DFT results

[rev-vdW-DF2] AlAuS2 (space group Pccm, no. 49): formation energy per atom = -0.78 eV per atom
[PET-OMat-S (machine-learned potential)] CdLi4N2 (space group R-3m, no. 166): lowest Γ-point phonon frequency excluding acoustic modes (imaginary reported as negative) = 153.3 cm-1
[optB88-vdW] 1T-NbTe2, under 1 GPa: mean atomic volume = 27.8 Å3/atom [experiment: NbTe2 (C2/m) at ambient pressure: volume 26.20 Å³/atom (diffraction)]
[PET-OMat-S (machine-learned potential)] HfMoSn2S8 (space group C2/m) (remark: without LO-TO splitting): maximum zone-center phonon frequency (no LO-TO splitting) = 325 cm-1
[DFT-PBEsol] NbAlBa2O6 (space group Fm-3m, no. 225): static εr = 26.3
[DFT-HSE06] MoPt2-type Ni2V, -1.6% isotropic strain within the (001) plane: DOS near EF (about ±0.2 eV) = 0.556 states/eV per atom, Fermi velocity averaged over the Fermi surface = 5.302 10⁵ m/s, energy relative to the unstrained structure = 7.676 meV/atom, average in-plane normal stress (+ tensile, − compressive) = -7.273 GPa
[PBEsol+SOC] Ag2ZnSiTe4 (space group I-4): theoretical min. direct gap = 0.359 eV
[DFT-PBEsol] InAuHf (space group F-43m, no. 216): incompressibility = 126 GPa